CsSnBr3 (caesium tin bromide) (space group Pm-3m), lattice parameters set to CsSnI3 values | PBEsol | isotropic shear modulus μ (Hill approximation): 6.00 GPa | Hill-averaged Young's modulus: 14.42 GPa | C11: 19.86 GPa | C12: 2.15 GPa | C44: 4.60 GPa
cubic perovskite lanthanum aluminium oxide, -1% biaxial strain parallel to (001) | HSE06@PBE | computed minimum direct energy gap: 5.179 eV; vs lab value: unstrained LaAlO3 (R-3c): band gap 5.6 eV (single crystal, optical measurement)
Ba2HfTe4 (space group I4/mmm), (001)-plane biaxial strain: +2.4%, cell clamped out of plane | PBEsol | computed E_gap: 0.00 eV
ScBi2AlO6 (space group R3), +1% biaxial strain parallel to (0001) | AM05 | computed E_gap: 2.86 eV
Li2GaAlGe2 (space group R3m), +5.4% shear strain between [11-20] and [0001] | PBE (remark: without LO-TO splitting) | highest phonon wavenumber at q = 0 (without LO–TO splitting): 358 cm⁻¹
WVSeTe3 (space group P3m1) | LDA | density of states N(E) averaged over approximately EF ± 0.2 eV: 0.406 states/eV per atom | spin polarization around the Fermi energy: -32.61 % | highest spin moment of any atom: 0.663 Bohr magnetons
RhZr (space group Pm-3m) | PBEsol | volume per atom: 17.3 Å³ per atom; vs lab value: volume 17.24 Å³/atom (diffraction)
Al2NP (space group P3m1) | PBE | formation energy from the elements: -0.67 eV/atom